1. rhombohedral ordered AlP0.5As0.5 (R3m), (0001) biaxial strain, ε = +1.2%: HSE06@PBE calculated E_gap 2.12 eV
2. monoclinic ordered Ba0.5Sr0.5TiO3 (Pm), at p = 1.5 GPa: rigid-ion Morse (force field) (remark: doubtful) volume per atom 12.3 Å³/atom
3. monoclinic hafnium platinum selenide HfPtSe4 (P2/m), (100) biaxial strain, ε = +2%: PET-OMAD-S+D3(BJ) (machine-learned potential) volume per atom 21.1 Å³/atom
4. Sr2SnPbO6 (I4/m): MACE-MPA-0 (machine-learned potential) volume per atom 14.5 Å³/atom
5. trigonal cesium tantalum niobium oxide Cs3Ta2NbO9 (P-3m1): HSE06@PBE calculated E_gap 3.35 eV
6. monoclinic hafnium zirconium nitride Hf5ZrN6 (P2/m), (001) biaxial strain, ε = +2%: r²SCAN calculated E_gap 0.00 eV
7. tetragonal potassium barium bismuth oxide KBa4Bi3O (I4/mcm): r2SCAN+D3(BJ)-ATM volume per atom 37.7 Å³/atom [observed: volume 37.22 Å³/atom (293 K, diffraction)]
8. tetragonal NbW3 intermetallic (P4/mmm), under +3% shear between [100] and [001]: GGA-PBEsol electronic DOS in a window of about ±0.2 eV centered on the Fermi energy 0.384 states/eV per atom, mean magnitude of the group velocity on the Fermi surface 7.958 10⁵ m/s, strain energy per atom 5.871 meV per atom, shearing stress 3.764 GPa
9. orthorhombic ordered SnS0.5Se0.5 (Pmm2), uniaxial strain ε = -1.5% along [010]: PET-OMat-S (machine-learned potential) lowest optical phonon frequency at Γ (imaginary shown as negative) -62.44 cm-1
10. monoclinic PtPdFe2 intermetallic (C2/m): GGA-PBE calculated E_gap 0.00 eV
11. tetragonal ordered CuSe0.25Te0.75 (P4mm): rev-vdW-DF2 calculated E_gap 0.00 eV
12. rock salt lead selenide (Fm-3m), (111) biaxial strain, ε = -0.5%: GFN1-xTB (tight binding) strain energy per atom 0.348 meV per atom, average in-plane stress (tensile positive) -0.445 GPa
13. θ-TaN (P-6m2), -1.2% biaxial strain in the (0001) plane: GGA-PBEsol electronic DOS g(EF) 0.032 states/eV per atom, strain energy per atom 8.157 meV per atom, average in-plane stress (tensile positive) -10.46 GPa
14. monoclinic ordered Si0.5Ge0.5 (Pm): GGA-PBE volume per atom 22.1 Å³/atom
15. MgMnO2 (C2/m): GGA-PBE crystallographic density Dx 4.480 g/cm^3, mean nearest-neighbour (NN) spacing 2.143 Å, length of lattice vector a 5.266 Å, length of lattice vector b 3.081 Å, cell parameter along the c axis 5.379 Å, β (conventional cell) 109.1 °
16. ZrTe2 (P-3m1), +1.5% biaxial strain in the (0001) plane: LDA lowest optical phonon frequency at Γ (imaginary shown as negative) 103.9 cm-1
17. rhombohedral calcium cyanamide (CaCN2) (R-3m), uniaxial strain ε = +2.4% along [11-20]: SCAN volume per atom 14.5 Å³/atom [observed: unstrained CaCN2 (R-3m): volume 14.54 Å³/atom (diffraction)]
18. InSc3O6 (R3), +1% biaxial strain in the (0001) plane: GGA-PBE strain energy per atom 2.350 meV per atom, average in-plane stress (tensile positive) 3.273 GPa
19. AlB2N3 (Cm), +2% uniaxial strain along [001]: GGA-PBE total (electronic + ionic) dielectric constant 8.6
20. S1 Sb2 Se1 Te1, isolated sheet: GGA-PBE length of lattice vector a 4.105 Å, mean nearest-neighbour (NN) spacing 2.846 Å, geometric thickness (center to center of the outermost atoms) 7.049 Å
21. orthorhombic Fe1 Se1 Te1 (Pmn21): GGA-PBE lowest optical phonon frequency at Γ (imaginary shown as negative) 121.8 cm-1
22. rhombohedral zinc metastannate (ZnSnO3) (R3c), (0001) biaxial strain, ε = +3%: PET-OMAD-S (machine-learned potential) strain energy per atom 19.77 meV per atom, average in-plane stress (tensile positive) 9.368 GPa
23. cubic FePtNi2 intermetallic (Fm-3m): LDA (remark: doubtful: a missing or small moment may come from starting with too little spin, or none) volume per atom 11.3 Å³/atom
24. cubic barium tin titanium oxide Ba2SnTiO6 (Fm-3m), (001) in-plane biaxial strain of +2%, no out-of-plane cell relaxation: PBE0 calculated E_gap 4.49 eV
25. monoclinic tin mercury selenide SnHgSe2 (Cm): PET-OMat-S+D3(BJ) (machine-learned potential) lowest optical phonon frequency at Γ (imaginary shown as negative) 35.72 cm-1
26. trigonal ordered Mg0.5Zn0.5S0.75Se0.25 (P3m1): r²SCAN electron effective mass 0.22 mₑ
27. cubic cesium sodium yttrium chloride (Cs2NaYCl6) (Fm-3m): r²SCAN (remark: doubtful) harmonic average of the effective mass of holes over crystal directions 1.819 mₑ
28. cubic perovskite strontium zirconate: SCAN bulk modulus 168 GPa [observed: SrZrO3 (Pnma): bulk modulus 157 GPa (powder, quoted from McKnight et al. and Knight and Bull)]
29. trigonal ordered W0.5Mo0.5Al5 (P312), at p = 16 GPa: r²SCAN volumetric change -9.168 %
30. LaIrGe3 (I4mm), at 6 GPa: LDA (VWN) electronic DOS in a window of about ±0.2 eV centered on the Fermi energy 0.312 states/eV per atom
31. luzonite Ga0.75Al0.25As, at p = 2 GPa: r²SCAN lowest optical phonon frequency at Γ (imaginary shown as negative) 78.79 cm-1, mean clamped-ion dielectric constant 10.35
32. tetragonal lead titanate (PbTiO3) (I4/mcm): MACE-MPA-0 (machine-learned potential) volume per atom 12.6 Å³/atom [observed: PbTiO3 (P4mm): volume 12.62 Å³/atom (298 K, diffraction)]